DFT results

- In₂Al₅P₆As (R3m): LAK atomic volume 22.8 Å³ per atom
- Ni₃Te₄ (C2/m): DFT (PBEsol) atomic volume 19.5 Å³ per atom
- Rh₂NiAl₄ (R3̄m), biaxial ε∥ = -4.5%, (0001) plane: HSE06 hybrid DFT atomic volume 13.4 Å³ per atom
- HgCdSeTe (Pmm2), Pmm2-ordered, unlike-pair fraction 67%: Stillinger-Weber (force field) atomic volume 30.8 Å³ per atom
- Ti₄MoIr₃ (I4/mmm): rev-vdW-DF2 atomic volume 14.9 Å³ per atom
- Mg₃Y₄Co₂ (P2/m), +1.5% strain applied along the [100] axis: SevenNet-0 (machine-learned potential) atomic volume 24.1 Å³ per atom
- InY₂Pd₃ (P4/mmm): DFT-LDA atomic volume 19.0 Å³ per atom
- YRh₃B₂ (P6/mmm): r2SCAN meta-GGA atomic volume 13.1 Å³ per atom
- Ir₃Te₄ (R3̄m): rev-vdW-DF2 atomic volume 23.5 Å³ per atom
- BaSrSn2F12 (R-3m): DFT (PBEsol) atomic volume 14.3 Å³ per atom
- InGa₄PAs₄ (R3m), under 4 GPa pressure: PET-OMAD-S (machine-learned potential) atomic volume 22.0 Å³ per atom
- In₂Ga₂SeTe₃ (R3m), biaxial ε∥ = -2.4%, (0001) plane: SevenNet-l3i5 (machine-learned potential) atomic volume 27.0 Å³ per atom
- Nb₄Mo₃Ru (Pmmm): DFT (PBEsol) atomic volume 16.0 Å³ per atom
- La₄Ge₂SSe (Cmmm), under 2 GPa pressure: r2SCAN meta-GGA atomic volume 28.1 Å³ per atom
- Cs₃Na₆SbAs₂O₁₂ (I222): DFT (PBEsol) atomic volume 17.2 Å³ per atom
- TaNbO₅ (Pm): DFT-LDA atomic volume 13.5 Å³ per atom
- Hf2ZrSnS8 (P2/m): rev-vdW-DF2 atomic volume 22.5 Å³ per atom
- Cs₂CuRhF₆ (Fm3̄m): DFT (PBEsol) atomic volume 15.3 Å³ per atom
- BaAu2AlGa (Pmm2): r2SCAN meta-GGA atomic volume 22.7 Å³ per atom
- LuHfNO2 (Imma): r2SCAN meta-GGA atomic volume 12.7 Å³ per atom
- Cd₇SSe₅Te (R3m): DFT (PBEsol) atomic volume 22.6 Å³ per atom
- CaMg₂Ag₄ (I4/mmm): DFT (PBEsol) atomic volume 19.7 Å³ per atom
- Eu₂H₃Cl (P3̄m1), biaxial ε∥ = +2.4%, (0001) plane: PET-OMat-S (machine-learned potential) atomic volume 16.6 Å³ per atom
- Ga₄As₃P (P4̄3m): DFT (PBEsol) atomic volume 22.0 Å³ per atom
- lithium hydroselenide (LiHSe) (Cc): DFT (PBEsol) atomic volume 17.5 Å³ per atom
- copper(I) antimonide (Cu₃Sb) (Pm3̄m): PET-OMat-S (machine-learned potential) atomic volume 14.7 Å³ per atom
- lacunar spinel Nb₄GaS₈, under 8 GPa pressure: GFN1-xTB (tight binding) atomic volume 16.1 Å³ per atom; vs lab value: Nb4GaS8 (F-43m) at ambient pressure: volume 19.14 Å³/atom (293 K, diffraction)
- cadmium tin diarsenide (CdSnAs₂) (Ama2): r2SCAN meta-GGA atomic volume 28.6 Å³ per atom
- Nb₂Co₃Mo (R3̄m): r2SCAN meta-GGA atomic volume 13.6 Å³ per atom
- Y₂RuCo₃ (R3̄m): PET-OMat-S (machine-learned potential) atomic volume 15.9 Å³ per atom
- Hf5Ag3 (P4/mmm): DFT (PBEsol) atomic volume 19.6 Å³ per atom
- YLiO₂ (P6₃/mmc): AM05 atomic volume 15.1 Å³ per atom; vs lab value: YLiO2 (P21/c): volume 12.87 Å³/atom (diffraction)